Computed values

HfTiRh6 (P4/mmm), -1.2% biaxial strain in the (001) plane / PET-MAD-S 1.6 (machine-learned potential) / V/N: 14 Å³ per atom
Zr3GeO (Cmcm) / SevenNet-l3i5 (machine-learned potential) / V/N: 17 Å³ per atom
Cr-Mn-Pt compound CrMn2Pt (Fm-3m) / LDA (remark: doubtful) / V/N: 12 Å³ per atom
Pt2Al3 (P63/mmc) / GGA-PBEsol / V/N: 17 Å³ per atom
gallium phosphide (Ga13P2) (R-3m) / GGA-PBEsol / V/N: 23 Å³ per atom
strontium palladium arsenide (Sr2Pd4As3) (I-4m2) / PET-OMat-S (machine-learned potential) / V/N: 21 Å³ per atom
molybdenum iron telluride (Mo2FeTe4) (P-1) / r²SCAN / V/N: 25 Å³ per atom
Co-Ag-Au compound CoAgAu5 (R3m), AFM, alternating (0001) planes / GGA-PBEsol / V/N: 16 Å³ per atom
L10 NiPt, +2.4% (100) biaxial strain / HSE / V/N: 14 Å³ per atom
Ge2N2O (Imm2), -1% (100) biaxial strain / MACE-MPA-0 (machine-learned potential) / V/N: 14 Å³ per atom [experiment: unstrained Ge2N2O (Cmc21): volume = 13.68 Å³/atom (diffraction)]
C11H6ClO3P (P-1), pressurized to 4.5 GPa / r2SCAN+D3(BJ) / V/N: 9 Å³ per atom [experiment: C11H6ClO3P (P-1) at ambient pressure: volume = 11.48 Å³/atom (143 K, diffraction)]
Hf3Zr3PtSb2 (P-62m), -1% biaxial strain in the (11-20) plane / GGA-PBEsol / V/N: 21 Å³ per atom
magnesium mercury zinc sulfide (Mg3Hg2Zn3S8) (P3m1) / HSE / V/N: 22 Å³ per atom
tin germanide (SnGe) (C2/m), -1.6% (001) biaxial strain / GFN1-xTB (tight binding) / V/N: 28 Å³ per atom
Hg3ZnS3Te (Pm) / GGA-PBEsol / V/N: 26 Å³ per atom
lead cadmium selenide (Pb4CdSe5) (I4/mmm) / MACE-MPA-0 (machine-learned potential) / V/N: 29 Å³ per atom
iron titanium oxide (Fe2Ti3O8) (C2/m) / GGA-PBEsol / V/N: 11 Å³ per atom
N (P63/mmc), +1% (0001) biaxial strain / PET-OMat-S+D3(BJ) (machine-learned potential) / V/N: 22 Å³ per atom
Y-Cu-Ga compound YCuGa (C2/m) / r²SCAN / V/N: 19 Å³ per atom
POCl3 (Pmn21) / HSE06+D3 / V/N: 30 Å³ per atom
silver gold strontium oxide (AgAuSrO2) (C2/c) / SCAN+rVV10 / V/N: 17 Å³ per atom
Nb-Mo compound Nb2Mo5 (C2/m) / HSE / V/N: 16 Å³ per atom
VSi7C8 (P3m1) / r²SCAN / V/N: 10 Å³ per atom
PdCuIn (P-6m2) / PET-OMat-S (machine-learned potential) / V/N: 16 Å³ per atom